Calculated properties

TlNa2AgO2 (space group I4mm) was studied in r2SCAN+D4, where its theoretical smallest direct gap equals 1.454 eV. Within DFT (PBEsol), Ga4PAs3 (space group R3m) (-1.5% uniaxial strain along [0001]) is found to have a theoretical smallest direct gap of 0.410 eV. Experimentally, Ga4PAs3 (alloy, F-43m) has a band gap of 1.72 eV (film, photoluminescence). Within PET-OMat-S (machine-learned potential), SnPb3Te4 (space group R3m) is found to have a volume of 35.3 Å³ per atom. Within revTPSS, AlFeBi2O6 (space group R3) (+2.4% biaxial strain in the (11-20) plane, other dimensions held) (remark: doubtful) is found to have a hole mass (harmonic mean over directions) of 2.484 m_e. VNaSe2O8 (space group C2/m) was studied in PBE+U, where its lattice constant a equals 8.555 Å, its lattice constant b equals 5.505 Å, its lattice constant c equals 7.364 Å and its β of the conventional cell equals 90.50 °. Within DFT (PBEsol), Rh is found to have a density of states within about 0.2 eV of the Fermi level of 1.258 states/eV per atom, a mean Fermi velocity of 6.247 10⁵ m/s, a shear modulus (Hill average) of 176.0 GPa, a Young's modulus (Hill average) of 441.0 GPa, an elastic constant C11 of 473.1 GPa and an elastic constant C12 of 209.4 GPa. When it is measured, the shear modulus is 147.1 GPa (fcc), the Young's modulus is 378.54 GPa, the C11 is 413 GPa (fcc, 300 K) and the C12 is 193.5 GPa (single crystal, 300 K). NiPdGe (space group P3m1) (+1.6% biaxial strain in the (0001) plane, other dimensions held) was studied in DFT (PBEsol) (remark: doubtful: it relaxed to a cell whose proportions differ from the given one's by over 8%), where its theoretical band gap equals 0.00 eV. Within revPBE, 4H-Ag (started as P63/mmc) is found to have a theoretical band gap of 0.00 eV. Measurements on Ag (Fm-3m) find a band gap of 0 eV (a metal, no gap). Within DFT (PBEsol), alpha-cristobalite GeO2 (space group P41212) is found to have a formation energy of -1.70 eV per atom. When GeO2 (hexagonal, P3121) is measured, the formation enthalpy is -537.6 kJ/mol. Within MACE-MPA-0 (machine-learned potential), GaAl2P3 (space group Cmc21) (Cmc21 order with 33% unlike pairs) is found to have a volume of 20.9 Å³ per atom. PbSc2S4 (space group Pnma) was studied in DFT (PBE), where its longest distance from Sc to its first shell of neighbours equals 2.667 Å. Within r2SCAN+rVV10, SnSiO4 (space group Cmmm) (+0.5% biaxial strain in the (010) plane) is found to have an electron effective mass of 0.29 electron masses. CdSiP2 (space group P-4m2) (at 2 GPa) was studied in DFT-LDA, where its theoretical smallest direct gap equals 0.368 eV. Measurements on CdSiP2 (chalcopyrite, I-42d) at ambient pressure find a smallest direct gap of 2.75 eV (300 K, electroreflectance). Within DFT (PBE), perovskite AlTi3N (remark: without LO-TO splitting) is found to have a highest zone-center phonon of 628 cm⁻¹. Within DFT (PBEsol), FeKSe2 (space group C2/c) (+2% biaxial strain in the (001) plane, other dimensions held) is found to have a magnetic moment of 0.00 μB per atom. Within r2SCAN meta-GGA, ZnHgSSe (space group P4/mmm) is found to have a density of states within about 0.2 eV of the Fermi level of 0.258 states/eV per atom and a mean Fermi velocity of 6.301 10⁵ m/s. 33R-SiC (+3% uniaxial strain along [11-20]) was studied in DFT (PBEsol), where its volume equals 10.6 Å³ per atom. Measurements on unstrained SiC (P3m1) find a volume of 10.34 Å³/atom (diffraction). Cu3AsS4 (space group Pmn21) (+1.5% biaxial strain in the (001) plane, other dimensions held) was studied in DFT (PBE), where its energy relative to the unstrained cell equals 3.288 meV/atom and its mean in-plane stress, positive in tension equals 2.404 GPa. Within DFT (PBEsol), Al2GaInSe6 (space group R3) is found to have a volume of 21.8 Å³ per atom. Within WC, KCaCO3F (space group P-6m2) (-3.6% biaxial strain in the (0001) plane) is found to have a theoretical smallest direct gap of 4.668 eV. ReNb2WS8 (space group Pmm2) was studied in r2SCAN+D3(BJ), where its volume equals 18.4 Å³ per atom. ZrHf2Se4Te2 (space group P3m1) (+1% biaxial strain in the (0001) plane) was studied in r2SCAN+D3(BJ), where its lattice constant a equals 3.854 Å, its lattice constant c equals 19.11 Å, its density equals 6.888 g/cm³, its mean distance to the nearest neighbour equals 2.749 Å, its shortest distance from Te to its first shell of neighbours equals 2.857 Å and its longest distance from Te to its first shell of neighbours equals 2.858 Å. Ge2BiSbTe5 (space group P1) (P1 order with 67% unlike pairs) was studied in DFT-LDA (remark: doubtful: it includes the strain energy of another functional's geometry), where its formation energy equals -0.08 eV per atom. Within CHGNet 0.3.0 (machine-learned potential), beta-SrSi2 (space group I41/amd) (-2.4% uniaxial strain along [001]) is found to have an energy relative to the unstrained cell of 1.266 meV/atom and a uniaxial stress, positive in tension of -0.424 GPa.